Computed values

Experiment gives BaTiO3 (P4mm) a highest zone-centre phonon of 519 cm⁻¹ (polycrystal, Raman). According to DFT (PBE), tetragonal BaTiO3 (P4mm) (remark: without LO-TO splitting) has a top optical phonon of 572 cm⁻¹.
According to DFT (PBE), orthorhombic MnGeP₃ (No. 62) has a volume of 16.4 Å³ per atom.